monoclinic Zn₄SSe₂Te (Pm) by Stillinger-Weber (force field) -> V/N 24 Å^3/atom
TaW3GeSi7 (Cm), +1.5% uniaxial strain along [010] by DFT-PBE -> V/N 14 Å^3/atom
trigonal Ga₃P₂Sb (P3m1) by PET-OMAD-S (machine-learned potential) -> V/N 23 Å^3/atom
trigonal antimony triiodide by r²SCAN+D3(BJ) -> V/N 42 Å^3/atom [observed: volume = 42.20 Å³/atom (diffraction)]
germanium-II by GFN1-xTB (tight binding) -> V/N 19 Å^3/atom [observed: Ge (Fd-3m): volume = 22.64 Å³/atom (298 K, diffraction)]
SnSi7C8 (R3m) by GFN1-xTB (tight binding) -> V/N 12 Å^3/atom
pyrochlore cadmium pyroantimonate, +1% [001] uniaxial strain by DFT-PBEsol -> V/N 13 Å^3/atom
orthorhombic Mg₂Zn₃O₅ (Imm2), -1% equibiaxial strain in (010) by MACE-MPA-0+D3(BJ) (machine-learned potential) -> V/N 12 Å^3/atom
cubic PbNbO₃ (Pm3̄m) by AM05 -> V/N 13 Å^3/atom
trigonal Li₂FeO₂ (P3̄m1) by DFT-PBEsol -> V/N 9 Å^3/atom
CaMgTe2Se8 (I-4), at 2 GPa by PET-MAD-S 1.6 (machine-learned potential) -> V/N 25 Å^3/atom
tetragonal Mg₂CdZnO₄ (P4/mmm), -3% equibiaxial strain in (001) by DFT (LDA) -> V/N 10 Å^3/atom
monoclinic Pb₂SnSeTe₂ (Cm) by DFT-r2SCAN -> V/N 33 Å^3/atom
orthorhombic Mo₃SnS₄Se₄ (Pmm2), -0.75% equibiaxial strain in (010) by GFN1-xTB (tight binding) (remark: doubtful: it relaxed to a cell whose proportions differ from the given one's by over 8%) -> V/N 19 Å^3/atom
low quartz (silicon dioxide), at a pressure of 3 GPa by non-SCC DFTB (tight binding) -> V/N 11 Å^3/atom [observed: SiO2 (P3121) at ambient pressure: volume = 12.58 Å³/atom (diffraction)]
hexagonal RhAl₃ (P6̄m2) by DFT-PBEsol -> V/N 15 Å^3/atom
Pt3PdGeSi3 (Pm) by DFT-PBEsol -> V/N 15 Å^3/atom
hexagonal Mo₃VS₈ (P6̄m2), -4.5% equibiaxial strain in (0001) by PBE+D3(BJ) -> V/N 16 Å^3/atom
monoclinic W₁₂Pt₂AgAl (P2/m) by EAM (force field) -> V/N 17 Å^3/atom
Li3AgAuCl5 (Imm2) by vdW-DF2 -> V/N 21 Å^3/atom
Sn9Si7 (Cm), +3.6% biaxial strain in the (001) plane by MACE-MPA-0+D3(BJ) (machine-learned potential) -> V/N 28 Å^3/atom
K3NaCrCl6 (R-3m) by DFT (LDA) -> V/N 26 Å^3/atom
orthorhombic InB₂N₃ (Fmm2) by rev-vdW-DF2 -> V/N 12 Å^3/atom
GeSi5N8 (Pm), +1.6% biaxial strain in the (001) plane by PET-OMat-S (machine-learned potential) -> V/N 11 Å^3/atom
tetragonal NbWCr₂N₂ (P4/nmm), -0.75% equibiaxial strain in (100) by DFT-PBE -> V/N 11 Å^3/atom
monoclinic Ti₂CoPtSi₂ (P2₁/m) by SevenNet-0 (machine-learned potential) -> V/N 14 Å^3/atom
orthorhombic BiIr₂NbS₈ (Pmn2₁), -2% equibiaxial strain in (001) by r²SCAN+D3(BJ) -> V/N 20 Å^3/atom
GaAlP2 (P3m1) by DFT-PBEsol -> V/N 20 Å^3/atom
monoclinic Pt₈GeSi₃ (P2/m), +0.5% equibiaxial strain in (001) by DFT-PBEsol -> V/N 16 Å^3/atom
trigonal PdTe₂ (palladium ditelluride) (P3̄m1), at a pressure of 1.5 GPa by MACE-MPA-0 (machine-learned potential) -> V/N 25 Å^3/atom [observed: PdTe2 (P-3m1) at ambient pressure: volume = 23.90 Å³/atom (113 K, diffraction)]
tetragonal Pb₃Ti₂SnO₉ (P4mm), -0.8% equibiaxial strain in (001) by DFT-PBEsol -> V/N 13 Å^3/atom
orthorhombic Pd₅In₃ (Pbam), -0.5% equibiaxial strain in (010) by DFT-PBE -> V/N 17 Å^3/atom [observed: unstrained Pd5In3 (Pbam): volume = 16.35 Å³/atom (diffraction)]